Simulation summary

* Sn [P6$_{3}$/mmc, #194], (0001)-oriented surface, slab thickness 15.1 Å, H-passivated: DFT-PBE (remark: doubtful) average DOS within approximately ±0.2 eV of the Fermi level 0.024 states/eV per atom
* Sn2Ge3Se2Te3 [Cm]: DFT-PBEsol formation enthalpy -0.21 eV per atom
* Br2 Cl6 Ta1 Y1 [P1, #1]: PBE+D3(BJ) mean nearest-neighbor distance d$_{NN}$(Br) 2.570 Å
* Cd2 Mg1 S2 Se1 [P3m1, #156], (11-20)-oriented surface, 4.2 Å slab: HSE06@PBE calculated min. direct gap 3.302 eV
* Hf3 O8 Zr1 [Pmm2, #25], neutral missing O atom (v$_{O}$) (site 3 of 6), vs. pure elements, 24 atoms/cell: DFT-PBEsol formation energy E$_{f}$ 6.14 eV
* In2 P1 Sb1 [R3m, #160], (11-20)-oriented surface, 8.9 Å slab: revPBE+D3(BJ) electron affinity (EA) 3.87 eV
* rutile GeO$_{2}$ [P4$_{2}$/mnm, #136], F substituting for O (F$_{O}$), 1-in-16 replacement: DFT-r2SCAN calculated widest gap in the density of states around E$_{F}$ 1.750 eV, calculated HOMO-LUMO energy gap ΔE$_{HL}$ 0.000 eV [experiment: undoped GeO2 (rutile, P42/mnm): band gap 4.68 eV (10 K, optical absorption)]
* Ag1 Co1 V1 [Imm2, #44], (100)-oriented surface, 5.9 Å slab: PW91 (remark: doubtful) average DOS within approximately ±0.2 eV of the Fermi level 1.511 states/eV per atom
* Cd1 Mg2 O4 Zn1 [P3m1, #156]: PBE0@PBE calculated energy band gap 3.23 eV
* dhcp Co, (0001)-oriented surface, 6.0 Å slab: DFT-PBEsol average DOS within approximately ±0.2 eV of the Fermi level 1.257 states/eV per atom, spin polarisation near the Fermi level -76.73 %, maximum site-projected spin moment 1.788 μ_B
* Sr2PH [P3m1], (11-20) surface, 8.8 Å film: DFT-HSE06 calculated min. direct gap 1.894 eV
* C3 Hf1 Ta2 [P-3m1, #164], (10-10)-oriented surface, 5.5 Å slab: WC work function 4.33 eV
* Co2 Ni1 Si6 [Immm, #71]: DFT-PBE cell volume per atom 12.9 Å3/atom
* Se1 Te1 W1 [P6$_{3}$mc, #186], Sn substituting for W (Sn$_{W}$), -1.5% (0001) epitaxial strain, dopant fraction 1/8: PET-OMat-S+D3(BJ) (machine-learned potential) ΔE$_{sub}$ 3.11 eV
* Be3 S1 Te3 Zn1 [R3m, #160]: DFT-PBE compression modulus 59 GPa
* S1 Sn1 [Pnma, #62], (010)-oriented surface, 6.0 Å slab: DFT-PBEsol calculated energy band gap 0.65 eV [experiment: bulk S1 Sn1 (herzenbergite, Pnma): band gap 1.1 eV (indirect)]